Simulation summary

Crystal	Symmetry	Case	expt.	Functional	Remark	Result
MgTe	F-43m	-	MgTe (P63mc): volume 33.00 Å³/atom (diffraction)	DFT (LDA)	-	volume 33.0 Å³ per atom
SnPb3Se2Te2	Fmm2	-	-	hybrid DFT (HSE06)	-	mean electron effective mass 0.18 electron masses
BaSr5SSe3Te2	Cm	-1.6% uniaxial strain along [100]	-	DFT-PBEsol	-	energy relative to the unstrained cell 2.155 meV/atom; uniaxial stress, positive in tension -1.369 GPa
MgCdZnO3	R3m	-	-	r2SCAN+rVV10	-	mean electron effective mass 0.23 electron masses
Zn3HgSn8	Pm-3m	-	-	DFT (LDA)	doubtful	density of states within about 0.4 eV of the Fermi level 0.310 states/eV per atom
GeMo3C3Sn	Amm2	-	-	BEEF-vdW	-	density of states within about 0.2 eV of the Fermi level 0.378 states/eV per atom
Pb6S2TeSe3	Cm	-	-	PET-OMat-S (machine-learned potential)	-	formation energy -0.53 eV per atom
InAl4P3As2	I-4m2	-	-	mBEEF	doubtful	hole mass (harmonic mean over directions) 0.361 m_e
HfZrVN3	P3m1	-	-	DFT-PBEsol	not the ground state; doubtful	density of states within about 0.2 eV of the Fermi level 0.501 states/eV per atom; shear modulus (Hill average) 162.8 GPa; Young's modulus (Hill average) 409.6 GPa; elastic constant C11 476.8 GPa; elastic constant C12 154.0 GPa; elastic constant C13 207.0 GPa
TaNiAl	P-6m2	on the lattice of TaNiGa	-	hybrid DFT (HSE06)	-	net magnetic moment 0.14 μB per atom
ZrTi3Se8	R-3m	-	-	WC	-	density of states within about 0.4 eV of the Fermi level 0.298 states/eV per atom
LaAg2GaS4	I-4	-	-	DFT (r2SCAN)	-	computed band gap 1.92 eV
Cr2AlB	P63/mmc	+1.6% uniaxial strain along [11-20]	-	DFT (r2SCAN)	without LO-TO splitting	highest zone-center phonon frequency 721 cm⁻¹
MgPtPd2	P4/mmm	-	-	PET-OMAD-S (machine-learned potential)	without LO-TO splitting	highest zone-center phonon frequency 269 cm⁻¹
Hg4SSe3	P-4m2	-	-	DFT-PBEsol	-	bulk modulus 54 GPa
Hf2RuCu	Fm-3m	+1.6% uniaxial strain along [110], other dimensions held	-	DFT-PBEsol	without LO-TO splitting	highest zone-center phonon frequency 160 cm⁻¹